Task: estimate the r2SCAN+SOC result for a neutral Te-on-Ge antisite in LaAgGeTe3 (P21/m) (24-atom cell).
Answer: computed maximum bandgap in the neighbourhood of the Fermi energy 0.426 eV and computed energy separation between the highest filled and lowest empty states 0.426 eV

Task: estimate the GGA-PBEsol result for Hg substituting for Al in CdAlAsSe (R3m) (1 in 7).
Answer: computed maximum bandgap in the neighbourhood of the Fermi energy 0.756 eV and computed energy separation between the highest filled and lowest empty states 0.000 eV

Q: What does HSE06 hybrid DFT give for Ga2GeO5 (Pnnm)?
A: The computed maximum bandgap in the neighbourhood of the Fermi energy is 4.494 eV and the computed energy separation between the highest filled and lowest empty states is 4.494 eV.

Q: What does HSE06 hybrid DFT give for rhombohedral TiIn2ZnO6 (R3, No. 146)?
A: The computed maximum bandgap in the neighbourhood of the Fermi energy is 3.994 eV and the computed energy separation between the highest filled and lowest empty states is 3.994 eV.

Task: estimate the HSE06 hybrid DFT result for In substituting for Sn (next to 3 S and 3 Te) in Pb3Sn2S2Te3 (Cm) (1 in 6).
Answer: computed maximum bandgap in the neighbourhood of the Fermi energy 0.208 eV and computed energy separation between the highest filled and lowest empty states 0.000 eV

Task: estimate the HSE06 hybrid DFT result for monoclinic Ba2P7I (P2_1/m, No. 11).
Answer: computed maximum bandgap in the neighbourhood of the Fermi energy 2.505 eV and computed energy separation between the highest filled and lowest empty states 2.505 eV

Task: estimate the ωB97X result for a S substitutional on O (S_O) (3-fold site) in rhombohedral Ni4MgO8 (R-3m, No. 166) (1 in 16) (remark: not the ground state).
Answer: computed maximum bandgap in the neighbourhood of the Fermi energy 6.616 eV, computed energy separation between the highest filled and lowest empty states 6.616 eV, net spin magnetic moment per cell 4 μB and highest spin magnetic moment among all atomic sites 1.717 μB

Q: What does HISS give for Si substituting for P (next to 2 Al and 2 B) in Al3BP3As (Pmm2) (1 in 12)?
A: The computed maximum bandgap in the neighbourhood of the Fermi energy is 0.918 eV, the computed energy separation between the highest filled and lowest empty states is 0.918 eV, the net spin magnetic moment per cell is 1 μB and the highest spin magnetic moment among all atomic sites is 0.202 μB.

Task: estimate the GFN1-xTB (tight binding) result for a freestanding sheet of Pt2S3Se.
Answer: computed maximum bandgap in the neighbourhood of the Fermi energy 1.300 eV and computed energy separation between the highest filled and lowest empty states 1.300 eV

Q: What does HSE06 hybrid DFT give for RbCrI3 (P-1) (remark: doubtful: the result may have an error that comes from the set-up or the analysis)?
A: The computed maximum bandgap in the neighbourhood of the Fermi energy is 1.089 eV.

Q: What does DD-r2SCANH give for MgZrTa2O8 (P2)?
A: The computed maximum bandgap in the neighbourhood of the Fermi energy is 6.357 eV and the computed energy separation between the highest filled and lowest empty states is 6.357 eV.

Task: estimate the MS-PBEl result for a neutral missing Hf atom (V_Hf) in rhombohedral SnHfMg2O6 (R3, No. 146) (40-atom cell).
Answer: computed maximum bandgap in the neighbourhood of the Fermi energy 2.948 eV and computed energy separation between the highest filled and lowest empty states 0.000 eV

Q: What does HSE06 hybrid DFT give for S substituting for Se (next to 3 Cd and 3 Pb) in Pb4CdSe2Te3 (Cm) (1 in 6)?
A: The computed maximum bandgap in the neighbourhood of the Fermi energy is 0.954 eV and the computed energy separation between the highest filled and lowest empty states is 0.954 eV.

Task: estimate the HSE06 hybrid DFT result for a Sb substitutional on Te (Sb_Te) (10-fold site) in tetragonal PbTl4Te3 (I4/mcm, No. 140) (16.7% Sb).
Answer: computed maximum bandgap in the neighbourhood of the Fermi energy 0.450 eV and computed energy separation between the highest filled and lowest empty states 0.000 eV
Measurements on undoped PbTl4Te3 (tetragonal, I4/mcm) find a band gap of 0.19 eV (single crystal, ellipsometry / UV-vis diffuse reflectance).

Task: estimate the HSE06@PBE result for monoclinic HgCd3Se4 (Pm, No. 6) (under -1.2% of biaxial strain in the (100) plane ({0001} on the underlying hexagonal axes)).
Answer: computed maximum bandgap in the neighbourhood of the Fermi energy 1.054 eV and computed energy separation between the highest filled and lowest empty states 1.054 eV

Q: What does PBEsol+D3(BJ) give for trigonal PbRbSbCl6 (P312, No. 149)?
A: The computed maximum bandgap in the neighbourhood of the Fermi energy is 2.905 eV and the computed energy separation between the highest filled and lowest empty states is 2.905 eV.

Q: What does HSE06+D3(BJ) give for an Y substitutional on Sr (Y_Sr) in monoclinic Bi2SrO4 (C2/m, No. 12) (1 in 4)?
A: The computed maximum bandgap in the neighbourhood of the Fermi energy is 3.265 eV and the computed energy separation between the highest filled and lowest empty states is 0.000 eV.

Task: estimate the HSE06 hybrid DFT result for a neutral Br self-interstitial (Br_i) in trigonal TcNiBr6 (P-31m, No. 162) (24-atom cell) (remark: doubtful: a hybrid seldom loses a moment, so this one has probably kept a false state from its start).
Answer: computed maximum bandgap in the neighbourhood of the Fermi energy 0.931 eV, net spin magnetic moment per cell 0.000 μB and highest spin magnetic moment among all atomic sites 1.898 μB

Q: What does DD-RSH-CAM give for an Au substitutional on Ga (Au_Ga) (site 1 of 2) in hexagonal Ga2S3 (1 in 12)?
A: The computed maximum bandgap in the neighbourhood of the Fermi energy is 2.903 eV and the computed energy separation between the highest filled and lowest empty states is 2.903 eV.
Measurements on undoped Ga2S3 (α) find an optical gap of 3.42 eV (77 K).

Task: estimate the SCAN+rVV10 result for an As substitutional on Bi (As_Bi) in rhombohedral BiInNa2I6 (R3, No. 146) (1 in 4).
Answer: computed maximum bandgap in the neighbourhood of the Fermi energy 1.443 eV and computed energy separation between the highest filled and lowest empty states 1.443 eV

Q: What does HISS give for a neutral missing S atom (V_S) (site 5 of 6) in monoclinic In2Ag2SiS6 (Cc, No. 9) (44-atom cell)?
A: The computed maximum bandgap in the neighbourhood of the Fermi energy is 2.861 eV and the computed energy separation between the highest filled and lowest empty states is 2.861 eV.
Experiment gives undoped In2Ag2SiS6 (Cc) an optical gap of 2.0 eV (single crystal, 300 K, at fixed absorption level 300 cm-1, optical transmission).

Q: What does HISS give for a neutral missing Te atom (V_Te) (site 2 of 2) in a sheet of In8Te2Se3S3 (32-atom cell)?
A: The computed maximum bandgap in the neighbourhood of the Fermi energy is 1.290 eV and the computed energy separation between the highest filled and lowest empty states is 1.290 eV.

Task: estimate the GGA-PBEsol result for a neutral Se-on-Pb antisite defect (Se_Pb) in trigonal Pb2MgS2Se (P-3m1, No. 164) (24-atom cell).
Answer: computed maximum bandgap in the neighbourhood of the Fermi energy 0.364 eV and computed energy separation between the highest filled and lowest empty states 0.364 eV

Task: estimate the HSE06@PBE result for a neutral Te-on-Zn antisite defect (Te_Zn) (next to 1 Se and 3 Te) in trigonal Zn3Cd3SeTe5 (P3m1, No. 156) (36-atom cell).
Answer: computed maximum bandgap in the neighbourhood of the Fermi energy 0.847 eV and computed energy separation between the highest filled and lowest empty states 0.847 eV